DFT results

r2SCAN predicts that the (11-23) surface of Zr2BeAl3 (R-3m, rhombohedral) has a WF of 3.99 eV. r2SCAN gives the (11-20) surface of CaLaLuO2F4 (P3m1, trigonal) a surface energy γ of 0.84 J/m². RPBE predicts that the (10-12) surface of Sc2Co3Ga (P63/mmc) (remark: on (10−12), next to Co and Sc, at a higher saddle than the lowest, with the bond at 1.30 Å) has a N2 dissociation TS energy (RPBE) of -0.09 eV. r2SCAN predicts that SrZr2N3 (P6_3mc, hexagonal) (remark: the magnetic order is undecided) has a largest atom-resolved magnetic moment of 0.15 μB, a saturation magnetization of 0.07 T and an unsigned degree of spin polarisation at EF of 1 %. PBE0 predicts that BaGeF6 (R-3m, rhombohedral) has a calculated minimum direct energy gap of 9.32 eV and a ρ_calc of 4.77 g/cm3. As measured, BaGeF6 (R-3m) has a density of 4.56 g/cm³. r²SCAN+rVV10 predicts that ZrTiO4 (P2/c, monoclinic) has a heat of formation of -3.52 eV/atom. In the lab, ZrTiO4 (alloy, Pbcn) shows a formation enthalpy of -2024 kJ/mol (298.15 K, oxide-melt solution calorimetry). RPBE predicts that Ir3In6Te (Fmm2) has a RPBE ΔΔE_ads (O − CO) of 2.61 eV. r2SCAN gives BaCa7Nb8F48 (P1, triclinic) (remark: the magnetic order is undecided) a magnetic moment per atom of 0.12 μB/atom. the study of a defect (r²SCAN, against HSE06's band edges, with one trapped carrier's self-interaction removed) gives Li_i in Bi2Ti2O7 (Ima2, orthorhombic) a ΔEf of the defect at midgap under optimal growth conditions for its formation of 0.63 eV and an interstitial formation energy at mid-gap (elemental reference) of -1.85 eV. r2SCAN gives the (01-12) surface of Y4O5Te (P-3m1, trigonal) a valence band maximum below the vacuum level of 3.23 eV. r2SCAN predicts that Co2GaB2 (Immm, orthorhombic) (remark: the magnetic order is undecided) has a magnetic moment per atom of 0.00 μB/atom. r2SCAN gives ZnAlMoO4 (R3m) a heat of formation of -2.34 eV/atom.